First-principles data

We ran PBE on B6Mg2Mn (C2/m) and found that its length of lattice vector a is 8.589 angstrom, its cell length b is 3.032 angstrom, its lattice parameter c is 6.218 angstrom, its theoretical density is 3.467 g/cm3, its average nearest-neighbor distance is 1.958 angstrom and its β angle of the conventional unit cell is 95.12 degrees. We ran rev-vdW-DF2 on Se4SnTa (P-3m1) and found that its near-Fermi-level density of states (DOS, window half-width ≈ 0.4 eV) is 0.351 states/eV per atom. When SSe3TaW (P3m1) is calculated with PBE+D3(BJ), the stiffness matrix element C44 is 15.62 GPa and the Poisson's ratio ν_H in the Hill approximation is 0.241. When WC-type NV(11-20) surface (P-6m2) (slab thickness = 5.5 Å) is calculated with PBE, the average nearest-neighbor distance is 1.960 angstrom, the slab thickness d between the centres of the outermost atoms is 3.902 angstrom and the shortest interatomic distance is 1.901 angstrom. When a (001) film of CaGe (about 8 Å thick) is calculated with r²SCAN, the near-Fermi-level density of states (DOS, window half-width ≈ 0.2 eV) is 0.423 states/eV per atom. When ordered Hf0.2Ti0.8N(001) surface (Immm) (slab thickness = 7.6 Å) is calculated with SevenNet-0 (machine-learned potential), the E_surf is 2.46 J m⁻². When Al6AsP2Sb3 (Pmm2) is calculated with HSE06 (remark: doubtful: it includes the strain energy of another functional's geometry), the energy relative to the composition-weighted average of Al2AsSb and Al2PSb in their Pmm2 forms is 1.998 meV/atom. When CoIrNi2Si4 (P21/m) is calculated with WC, the near-Fermi-level density of states (DOS, window half-width ≈ 0.4 eV) is 0.346 states/eV per atom. We ran PBEsol+D3(BJ) on a neutral Si vacancy (site 4 of 5) in SnSi5N8 (Pm) (28-atom cell) (remark: doubtful: the cell, or its vacuum, may be too small for this result) and found that its net magnetic moment of the simulation cell (spin only) is 2 μ_B and its largest single-site spin moment (m_max) is 0.582 μ_B. When the neutral Ga vacancy (next to 1 As and 3 Sb) in As2GaIn2Sb (P3m1) (48-atom host supercell) is calculated with PBE, the theoretical highest occupied to lowest unoccupied eigenvalue gap is 0.000 eV. When 1T-S2Ti (P-3m1) is calculated with r²SCAN+rVV10 (remark: doubtful), the near-Fermi-level density of states (DOS, window half-width ≈ 0.4 eV) is 0.131 states/eV per atom. We ran LDA on an ultrathin sheet of InSbSeTe2 (R3m) (1-layer) and found that its theoretical minimum direct energy gap is 0.883 eV. When ordered Hf0.8Ti0.2N (R-3m) is calculated with PBE, the length of lattice vector a is 3.179 angstrom and the lattice parameter c is 38.67 angstrom. When CoF4Li(010) surface (P2_1/c) (slab thickness = 7.2 Å) is calculated with PBE (remark: not the ground state), the E_surf is 0.32 J m⁻². When C3N6Na5 (Im-3m) is calculated with WC (remark: doubtful), the near-Fermi-level density of states (DOS, window half-width ≈ 0.4 eV) is 0.350 states/eV per atom. When an ultrathin sheet of PtS2Se6Sn3 is calculated with TPSS (remark: doubtful), the E_vac − E_VBM is 6.00 eV. When Ge2Pt3 (Cmcm) is calculated with RPBE (remark: doubtful: it includes the strain energy of another functional's geometry), the E_f is -0.41 eV/atom. Measurements on NSc (Fm-3m) find a = 4.498 Å (powder X-ray diffraction) and a density of 4.21 g/cm³ (cubic, theoretical (fully dense) density). When rock-salt NSc is calculated with PBE, the length of lattice vector a is 4.518 angstrom, the theoretical density is 4.248 g/cm3, the average nearest-neighbor distance is 2.259 angstrom and the avg. distance from Sc to its 6 NNs is 2.259 angstrom. We ran optB88-vdW on a Br-for-Te substitution in CCa3Te (Pm-3m) (1 out of 7) (remark: doubtful: it includes the strain energy of another functional's geometry) and found that its energy of substitution is 0.68 eV. We ran PBE on CHfNTi (P4/mmm) and found that its min. optical phonon freq. at Γ (imag. as negative) is 218.3 1/cm. When CoFe2Ni (Pmmm) is calculated with PBEsol, the E_f is 0.01 eV/atom. When a N-for-S substitution in shandite-type Pb2Rh3S2 (1 out of 8) is calculated with r²SCAN, the length of lattice vector a is 5.734 angstrom, the lattice parameter c is 13.80 angstrom, the avg. dopant–NN distance (3 neighbors) is 2.014 angstrom and the relative variation of the volume per atom is -1.899 %. When HfZr4CN4 (R3m) is calculated with MACE-MPA-0 (machine-learned potential), the Voigt–Reuss–Hill shear modulus is 148.4 GPa, the aggregate Young's modulus Y (VRH) is 373.4 GPa, the stiffness matrix element C11 is 448.4 GPa, the stiffness matrix element C12 is 154.1 GPa, the stiffness matrix element C13 is 171.6 GPa and the stiffness matrix element C33 is 424.3 GPa. We ran r²SCAN on O2Zr (C2/m) and found that its shortest interatomic distance is 1.928 angstrom. When GeMn3 (Pm-3m) is calculated with PBEsol, the length of lattice vector a is 3.593 angstrom, the theoretical density is 8.498 g/cm3, the average nearest-neighbor distance is 2.541 angstrom and the shortest interatomic distance is 2.541 angstrom. We ran LDA on an ultrathin sheet of CdI2-type PtSe2 (1-layer) and found that its conduction band minimum below the vacuum level is 4.63 eV. When Co16MoNbTi6 (I-42m) is calculated with PBE, the total magnetic moment per atom is 0.18 μ_B/atom. When Au substituting for Pd in Heusler LiPd2Ge (Fm-3m) (1 in 16) is calculated with r²SCAN, the energy of substitution is 0.75 eV. When an ultrathin sheet of ordered GaTe0.375Se0.125S0.5 is calculated with HSE06 (remark: doubtful: it includes the strain energy of another functional's geometry), the mixing energy relative to isostructural Ga2SeS and Ga2TeS sheets is 0.371 meV/atom. When C2NiY (Amm2) is calculated with PBEsol, the mean atomic volume is 11.8 Å³ per atom. We ran PBEsol on the neutral Ge vacancy in GeSbZr (P4/nmm) (24-atom supercell, elemental reference states) and found that its E_form is 2.19 eV. When a neutral Si-on-Ta antisite defect (site 2 of 2) in C2SiTa (P3m1) (32-atom host supercell) is calculated with PBE, the near-Fermi-level density of states (DOS, window half-width ≈ 0.4 eV) is 0.305 states/eV per atom.